First-principles data

At the r²SCAN level, SnNbO4 (Cm) shows a cell volume per atom of 13.2 Å3/atom.
At the r2SCAN+U level, CoInTeO6 (P312) shows a cell volume per atom of 11.0 Å3/atom.
At the r²SCAN level, K2UO4 (I4/mmm) shows a cell volume per atom of 17.8 Å3/atom. When it is measured, the volume is 17.62 Å³/atom (diffraction).
At the r²SCAN level, BaPrMn2O5 (P4/mmm) shows a cell volume per atom of 13.5 Å3/atom.